According to SevenNet-l3i5 (machine-learned potential), CuCoAl in P-62m has an elastic constant C44 of 24.08 GPa, a Poisson's ratio (Hill average) of 0.375, a longitudinal speed of sound in a polycrystal of 5.309 km/s, a transverse speed of sound in a polycrystal of 2.377 km/s and an elastic Debye temperature of 346.3 K.
According to DFT (LDA), Mg2AlSi2 in Immm (+1.6% uniaxial strain along [010], other dimensions held) has a density of states within about 0.2 eV of the Fermi level of 0.337 states/eV per atom, an energy relative to the unstrained cell of 2.756 meV/atom and a uniaxial stress, positive in tension of 2.670 GPa.
According to HISS, C20H16Br2 in P-1 has a calculated smallest direct gap of 4.648 eV and a hole mass (harmonic mean over directions) of 5.791 m_e.
According to DFT-PBEsol, Cd3Zn2Te4Se in Cm (at 6 GPa) has a volume of 27.3 Å³ per atom.
At the DFT-r2SCAN level, CuReO4 in I41cd shows a shear modulus (Hill average) of 10.60 GPa, a Young's modulus (Hill average) of 29.49 GPa, an elastic constant C11 of 61.15 GPa, an elastic constant C12 of 28.87 GPa and an elastic constant C13 of 42.65 GPa.
At the AK13 level, Li2GeTe3 in Cm (ordered variant in Cm) (remark: doubtful) shows a hole mass (harmonic mean over directions) of 0.754 m_e.
According to DFT-r2SCAN, Ag2TlFeS4 in I-4 (in the Ag2TlInS4 lattice) has a net magnetic moment of 0.62 μB per atom.
At the HSE06+BSE level, BaGeAs2O8 in C2/m (biaxial ε_∥ = +1.6%, (001) plane) shows a binding energy of the lowest direct exciton of 0.757 eV, an energy of the lowest bright exciton of 4.158 eV, a reflectance at 589 nm of 9.379 % and a refractive index at 589 nm of 1.883.
At the DFT-r2SCAN level, Ni2PtCu4Al3 in P3m1 (P = 16 GPa) shows a lattice constant a of 3.891 Å, a lattice constant c of 9.595 Å, a density of 8.546 g/cm³, a mean distance to the nearest neighbour of 2.321 Å, a shortest distance from Pt to its first shell of neighbours of 2.485 Å and a longest distance from Pt to its first shell of neighbours of 2.854 Å.
According to DFT-r2SCAN, CrV3 in P4/nmm has a volume of 12.7 Å³ per atom.
According to HSEsol, Co2AlSi in Fm-3m (magnetic ordering: ferromagnetic) has a bulk modulus of 225 GPa.
According to r2SCAN+D3(BJ), C6H6O7 in P212121 (P = 2 GPa) has a volume of 8.5 Å³ per atom. As measured, C6H6O7 (P212121) at ambient pressure has a volume of 9.64 Å³/atom (292 K, diffraction).
According to DFT-HSE06, LaIr2Zn2 in I4/mmm (remark: without LO-TO splitting) has a highest zone-center phonon frequency of 192 cm⁻¹.
At the PET-OMat-S (machine-learned potential) level, Sc4CdCu2Zn in R-3m (biaxial ε_∥ = -1.5%, (0001) plane) shows a volume of 18.5 Å³ per atom.
According to DFT-PBEsol, CoRh4 in I4/m has an elastic constant C13 of 199.0 GPa, an elastic constant C33 of 410.3 GPa, an elastic constant C44 of 195.7 GPa, a largest spin moment on one atom of 1.555 μB, a Poisson's ratio (Hill average) of 0.260 and a longitudinal speed of sound in a polycrystal of 6.296 km/s.
According to PET-OMat-S (machine-learned potential), Li2InNiF8 in Cmmm (P = 9 GPa) has a volume of 10.4 Å³ per atom.
According to DFT-HSE06, AgCu2I4 in P-42m (+2% (110) biaxial strain, out-of-plane dimension fixed) has a calculated band gap of 0.00 eV.
At the r2SCAN+D3(BJ) level, C2H8NO2P in P21/c shows a mean electron effective mass of 0.88 electron masses.
According to DFT-r2SCAN, Fe3Ni in P4/mmm has a density of 8.131 g/cm³, a mean distance to the nearest neighbour of 2.467 Å, a lattice constant a of 3.987 Å, a lattice constant c of 2.907 Å and a shortest distance from Ni to another atom of 2.467 Å.
At the DFT-r2SCAN level, KAlHf2O6 in Amm2 shows a volume of 13.8 Å³ per atom.
According to DFT (LDA), TiSnPtSe6 in P3m1 (remark: doubtful: it includes the strain energy of another functional's geometry) has a formation energy of -0.59 eV per atom.
At the r2SCAN-L level, Pb7SnSe8 in Fm-3m (-0.5% biaxial strain in the (001) plane) shows a volume of 29.2 Å³ per atom.
According to DFT-HSE06, CrIn in Fd-3m has a density of states within about 0.2 eV of the Fermi level of 0.341 states/eV per atom and a largest spin moment on one atom of 4.250 μB.
According to DFT-r2SCAN, Hf6VSb2 in P-62m (P = 6 GPa) has a change in volume of -4.418 %.